Simulation summary

When Li2O [Pnma] (-3% biaxial strain in the (100) plane) is calculated with DFT-HSE06, the mean atomic volume is 7.2 Å³ per atom. In the lab, unstrained Li2O (Fm-3m) shows a volume of 8.19 Å³/atom (diffraction).

When Cu1 Hf1 In1 [P-62m, no. 189] is calculated with DFT-PBEsol, the mean atomic volume is 17.6 Å³ per atom.

When Al2 Au2 Ba1 [C2/m, no. 12] (at 0.5 GPa) is calculated with DFT-PBEsol, the mean atomic volume is 22.6 Å³ per atom.

We ran PET-MAD-S 1.6 (machine-learned potential) on Sb2GeTe4 [I-4m2] and found that its mean atomic volume is 31.8 Å³ per atom.

We ran DFT (LDA) on WZ indium(III) arsenide and found that its mean atomic volume is 27.9 Å³ per atom. As measured, InAs (F-43m) has a volume of 27.79 Å³/atom (diffraction).

When Ni4 Si5 V1 [P3m1, no. 156] is calculated with MACE-MPA-0 (machine-learned potential), the mean atomic volume is 13.3 Å³ per atom.

When S6 Sn1 Ta2 [C2/m, no. 12] is calculated with r²SCAN+D3(BJ), the mean atomic volume is 21.9 Å³ per atom.

We ran DFT-PBEsol on Mg1 Pb1 Sn1 Te3 [Imm2, no. 44] (+3% biaxial strain in the (100) plane) and found that its mean atomic volume is 31.5 Å³ per atom.

We ran rVV10 on C14H4Br6N4 [P-1, no. 2] and found that its mean atomic volume is 14.9 Å³ per atom.

We ran DFT-PBEsol on Li2BaSiO4 (lithium barium orthosilicate) [I-42m, no. 121] (-1% biaxial strain in the (100) plane) and found that its mean atomic volume is 12.0 Å³ per atom. As measured, unstrained Li2BaSiO4 (P63cm) has a volume of 12.55 Å³/atom (298 K, diffraction).

We ran EAM (force field) on Au3 Mg1 [I4/mmm, no. 139] (+1% uniaxial strain along [001]) and found that its mean atomic volume is 17.6 Å³ per atom. Experiment gives unstrained Au3 Mg1 (Cmcm) a volume of 16.92 Å³/atom (diffraction).

We ran DFT-HSE06 on CsCl-type yttrium antimonide and found that its mean atomic volume is 27.3 Å³ per atom. When YSb (Fm-3m) is measured, the volume is 29.28 Å³/atom (diffraction).